DFT results

r2SCAN predicts that a (2$\bar{1}$1) slab of triclinic Ti-Ta-W compound Ti$_2$Ta$_3$W in P$\bar{1}$ has a work function φ of 4.7 eV.

r2SCAN+DMFT at 600 K with a fixed double counting, paramagnetic gives D011 Al$_3$Ni a gap in the paramagnetic DMFT spectral function of 0.0 eV, a mass enhancement m*/m from DFT+DMFT of 1.04, a Sommerfeld constant per formula unit calculated within DMFT of 2.4 mJ/(mol K²), a maximum DMFT instantaneous local moment √⟨m_z²⟩ of 0.91 Bohr magnetons and a DMFT long-time local moment along one axis in the paramagnetic state, maximum over sites of 0.00 Bohr magnetons. In the lab, Al3Ni (Pnma) shows a band gap of 0 eV (metallic, no gap).

r2SCAN+rVV10 predicts that spinel Co$_2$CuS$_4$ has a formation energy from the elements of -0.5 eV/atom.

HSE06 predicts that rhombohedral CaSnF$_6$ (calcium tin fluoride) in R$\bar{3}$ has a theoretical E$_g$ of 8.1 eV.

r2SCAN gives hexagonal Ti$_5$NiSb$_3$ (titanium nickel antimonide) in P6$_3$/mcm a B$_0$ of 129 GPa.

r2SCAN+rVV10 predicts that the (210) surface of rock-salt CsF in Fm-3m has a specific surface energy of 0.3 J/m^2.

HSE06 predicts that monoclinic Sr$_2$BeN$_2$ (strontium beryllium nitride) in C2/m has a theoretical E$_g$ of 1.4 eV.

r2SCAN predicts that monoclinic Tb-Co-Ni compound Tb$_3$CoNi in C2/m has an elastic shear modulus of 25 GPa and a Young's modulus of 66 GPa.

r2SCAN gives orthorhombic Sc-Rh-Au compound Sc$_2$Rh$_3$Au$_3$ in Pmmm a mean atomic volume of 16 Å³ per atom.

rev-vdW-DF2 predicts that rhombohedral Sb$_8$Se$_3$ in R$\bar{3}$m has a theoretical E$_g$ of 0.0 eV.

r2SCAN+rVV10 gives rhombohedral InZnAsSe in R3m a formation energy from the elements of -0.5 eV/atom.

r2SCAN gives orthorhombic Ca-Al-Bi compound Ca$_5$Al$_2$Bi$_6$ in Pbam a magnetization M of 0.0 μB/atom.

r2SCAN predicts that tetragonal MgGa$_2$HfN$_4$ (magnesium gallium hafnium nitride) in I$\bar{4}$2m has a magnetization M of 0.0 μB/atom.

HSE06 gives AgCuZnGeTe4 in I-4 a theoretical lowest direct bandgap of 0.37 eV and a theoretical band gap including spin-orbit coupling of 0.13 eV.

r2SCAN predicts that orthorhombic Nb$_2$B$_3$ (niobium boride) in Cmcm has a density of 7.18 g/cm3, an energy relative to competing phases of -7 meV/atom, an energy of cohesion of 7.08 eV/atom and a N(E$_F$) of 0.27 per eV per atom.

r2SCAN gives tetragonal Fe-Ni-Pt compound FeNiPt$_2$ in P4/mmm a formation energy from the elements of -0.3 eV/atom.

r2SCAN+DMFT at 600 K with a fixed double counting predicts that MnAl3 in I4/mmm has a magnetic-ion share of the DMFT DOS at the gap edge where that share is smaller (0 if gapless or if a wide band sets the gap) of 0.00 %.

r2SCAN+rVV10 predicts that monoclinic YSb$_3$Se$_6$ in P2$_1$/m has a magnetization M of 0.0 μB/atom.

r2SCAN gives ZrSnO4 in Cmmm a magnetization M of 0.0 μB/atom.

r2SCAN gives a (001) slab of orthorhombic La$_2$RuN$_3$ (lanthanum ruthenium nitride) in Immm a specific surface energy of 1.1 J/m^2.

r2SCAN predicts that GaSiO3 in P-31m has an electronic contribution to the dielectric constant from r2SCAN of 3.30.

PBEsol+DMFT at 600 K predicts that cubic TiV$_2$O$_4$ (titanium vanadium oxide) in Fd$\bar{3}$m has a magnetic-ion share of the DMFT DOS at the gap edge where that share is smaller (0 if gapless or if a wide band sets the gap) of 25 %.

r2SCAN+rVV10 gives hexagonal SrP (strontium phosphide) in P$\bar{6}$2m a mean atomic volume of 28 Å³ per atom. In experiments on it, the volume is 28.14 Å³/atom (diffraction).

r2SCAN predicts that a (111) slab of tetragonal LaRhPdGe$_2$ (lanthanum rhodium palladium germanide) in P4/nmm has a work function φ of 3.6 eV.

r2SCAN gives trigonal SrZn$_2$P$_2$ (strontium zinc phosphide) in P$\bar{3}$m1 a formation energy from the elements of -0.8 eV/atom.

r2SCAN gives tetragonal Er-Co-In compound ErCoIn$_5$ in P4/mmm a B$_0$ of 79 GPa.

r2SCAN gives orthorhombic Rh-Zn compound Rh$_3$Zn$_5$ in Cmmm a B$_0$ of 168 GPa.

HSE06 predicts that hexagonal Rb$_3$Ir$_2$H$_9$ (rubidium iridium hydride) in P6$_3$/mmc has a theoretical E$_g$ of 3.5 eV.

PBEsol predicts that rhombohedral Y$_2$MgO (yttrium magnesium oxide) in R$\bar{3}$m has a magnetization M of 0.0 μB/atom.

r2SCAN+rVV10 gives trigonal PdZnTeO$_6$ in P$\bar{3}$1c a B$_0$ of 155 GPa.

r2SCAN gives a (001) slab of orthorhombic Pd$_4$InSi (palladium indium silicide) in Pnma a work function φ of 4.5 eV.

r2SCAN predicts that a (01$\bar{1}$2) slab of rhombohedral Nd-Fe-Co compound Nd$_2$Fe$_{15}$Co$_2$ in R$\bar{3}$m has a specific surface energy of 2.0 J/m^2.